Computed values

## cyclohexaselenium (selenium), pressure: 4 GPa
PET-MAD-S 1.6+D3(BJ) (machine-learned potential) results
remark: without LO-TO splitting
highest phonon wavenumber at q = 0 (without LO–TO splitting): 228 cm^-1
measured: Se (trigonal, P3121) at ambient pressure: highest zone-centre phonon 233 cm⁻¹ (vibrational spectroscopy)

## MoF3 in R-3c
PBEsol results
remark: not the ground state; without LO-TO splitting
highest phonon wavenumber at q = 0 (without LO–TO splitting): 563 cm^-1

## B2 PdCu in #221, (111) biaxial strain, ε = -1%
MEAM (force field) results
remark: without LO-TO splitting
highest phonon wavenumber at q = 0 (without LO–TO splitting): 188 cm^-1

## rhombohedral CsClF6 in #148, (0001) biaxial strain, ε = +0.8%
PBEsol results
remark: without LO-TO splitting
highest phonon wavenumber at q = 0 (without LO–TO splitting): 589 cm^-1

## trigonal Hf2SnS2Se4 in #156, (0001) biaxial strain, ε∥ = +3%, ε⊥ = 0
PET-OMAD-S+D3(BJ) (machine-learned potential) results
remark: without LO-TO splitting
highest phonon wavenumber at q = 0 (without LO–TO splitting): 311 cm^-1

## orthorhombic Ba2SnS4 in #40
r2SCAN results
remark: without LO-TO splitting
highest phonon wavenumber at q = 0 (without LO–TO splitting): 347 cm^-1

## orthorhombic Cu2SiS3 in #36, (001) biaxial strain, ε∥ = -3%, ε⊥ = 0
r2SCAN results
remark: without LO-TO splitting
highest phonon wavenumber at q = 0 (without LO–TO splitting): 589 cm^-1

## tetragonal Ti3Pd5 in #123
PET-MAD-S 1.6 (machine-learned potential) results
remark: without LO-TO splitting
highest phonon wavenumber at q = 0 (without LO–TO splitting): 235 cm^-1